Simulation summary

MoCoB (Pnma) (biaxially strained by -1% in the (010) plane) was studied in PET-MAD-S 1.6 (machine-learned potential), where its volume per atom equals 9.9 Å³ per atom. Experimentally, unstrained MoCoB (Pnma) has a volume of 10.26 Å³/atom (diffraction).

Within MACE-MPA-0 (machine-learned potential), Ta2HfNbV2C4 (Pm) is found to have an E_f of -0.53 eV atom⁻¹.

NiHfO3 (R-3) was studied in PET-OMat-S (machine-learned potential), where its shear modulus (VRH average) equals 75.33 GPa, its VRH-averaged elastic modulus E equals 195.8 GPa, its second-order elastic constant C11 equals 293.5 GPa, its second-order elastic constant C12 equals 153.9 GPa, its second-order elastic constant C13 equals 93.15 GPa and its second-order elastic constant C33 equals 227.2 GPa.

Within DFT (LDA), AgCuIn2 (P4mm) is found to have an electronic density of states near the Fermi level (within about 0.2 eV) of 0.369 states/eV per atom.

MnZnPd2 (Pmmm) was studied in PET-OMat-S (machine-learned potential), where its B_0 equals 133 GPa.

Within SevenNet-0 (machine-learned potential), TaTi2C2Si (P-6m2) is found to have a B_0 of 206 GPa.

Within DFT-PBE, ordered Sn0.5Ge0.5Te (P4/mmm) is found to have a volume per atom of 30.0 Å³ per atom.

Within DFT-PBE, CdZn4S5 (R3m) (+1.2% biaxial strain in the (10-10) plane) is found to have a volume per atom of 21.2 Å³ per atom.

TaNi4As2 (P4_2/mnm) was studied in DFT-PBE, where its volume per atom equals 12.9 Å³ per atom.

ordered Hg0.5Zn0.5Te (P6_3mc) was studied in r2SCAN+SOC, where its volume per atom equals 31.7 Å³ per atom.

Within DFT-PBEsol, Si4Ge5C (R3m) is found to have a density of 4.159 g/cc, an average nearest-neighbor distance of 2.268 angstrom, an a-axis lattice constant of 3.799 angstrom, a c-axis length of 46.70 angstrom and an average distance from the Si site to its 4 nearest neighbors of 2.358 angstrom.

Within DFT-PBEsol, tetragonal perovskite BaTiO3 is found to have an a-axis lattice constant of 3.959 angstrom, a c-axis length of 4.037 angstrom, a density of 6.119 g/cc, an average nearest-neighbor distance of 2.089 angstrom, a minimum first-shell distance around O of 1.850 angstrom and a longest O bond length in the first coordination shell of 1.984 angstrom. Measurements on it find a = 3.996, c = 4.029 Å (powder XRD) and a density of 6.08 g/cm³.

LuYNi2In (Amm2) was studied in DFT-PBEsol, where its electronic density of states near the Fermi level (within about 0.2 eV) equals 0.550 states/eV per atom.

RuCoNiSi6 (P3m1) (pressurized to 3 GPa) was studied in DFT (r2SCAN), where its volume per atom equals 13.2 Å³ per atom.

Within revPBE, MnNiH4 (Cmmm) is found to have an electronic density of states near the Fermi level (within about 0.2 eV) of 0.218 states/eV per atom, a spin polarisation in the vicinity of the Fermi level of -20.72 % and a maximum local spin moment of 2.600 Bohr magnetons.

GeV3C3Sn (Pmm2) was studied in DFT-PBEsol, where its a-axis lattice constant equals 3.315 angstrom, its lattice constant b equals 6.759 angstrom, its c-axis length equals 5.098 angstrom, its density equals 5.527 g/cc, its average nearest-neighbor distance equals 2.018 angstrom and its minimum first-shell distance around C equals 1.915 angstrom.